orthorhombic cadmium vanadium fluoride (CdVF5) (Cmcm) by PBE+U → magnetization M 0.29 μB per atom
Mo2CoS4 (C2/m) by DFT-PBE → unit-cell edge length a 12.38 angstrom, lattice parameter b 3.202 angstrom, c 5.920 angstrom, volumetric mass density 5.902 g/cm^3, average nearest-neighbour interatomic distance 2.332 angstrom, angle between the a and c axes of the conventional cell 114.7 °; vs experiment: a = 13.091, b = 3.277, c = 5.897 Å (diffraction, on the paper's own axes)
CsRbI2 (P4/mmm) by SevenNet-l3i5+D3(BJ) (machine-learned potential) → ΔHf -1.77 eV per atom
YScN2 (P4/mmm) by DFT-HSE06 → computed minimum direct band gap 0.949 eV
GeSiN2O (Cm) by HSE06+D3(BJ) → computed band gap Eg 5.21 eV
10H-carborundum (P3m1), under uniaxial strain of +2.4% in the [1-100] direction by DFT-PBE → average volume per atom 10.7 Å³/atom; vs experiment: unstrained SiC (P3m1): volume = 10.34 Å³/atom (diffraction)
InYSe2Cl2, two-dimensional crystal by HSE06@PBE (remark: doubtful) → IP 7.15 eV
Sb2SeTe2, two-dimensional crystal, uniaxially strained by -0.75% along a shortest lattice vector by DFT-r2SCAN → electron band mass 0.12 m_e
LiBiSn2O6 (P4/mmm) by DFT-PBE (remark: doubtful) → directionally averaged hole effective mass (harmonic mean) 1.636 m_e
Al3PAs2 (Imm2) by GFN1-xTB (tight binding) (remark: without LO-TO splitting) → top zone-centre optical mode 404 1/cm
TiZrSeS3O2, two-dimensional crystal, biaxial in-plane strain ε = +4% by RPBE (remark: doubtful) → conduction band minimum below the vacuum level 4.55 eV
4H-germanium, -2.4% equibiaxial strain in (0001) by DFT-HSE06 → computed minimum direct band gap 0.529 eV
TiSiC2 (P3m1) by PET-OMAD-S (machine-learned potential) → lowest Γ-point phonon frequency excluding acoustic modes (imaginary reported as negative) 66.06 1/cm
hexagonal TiPBr (P-6m2), +0.75% equibiaxial strain in (0001) by r2SCAN+rVV10 → average volume per atom 23.4 Å³/atom
VW3S4Se4 (P3m1) by PBE+D3(BJ) → density of states within about 0.4 eV of the Fermi energy 0.161 states/eV per atom, spin polarization near the Fermi level -21.27 %, maximum site-projected spin moment 0.741 μ_B
trigonal TiHfSSe3 (P3m1) by vdW-DF2 → computed band gap Eg 0.00 eV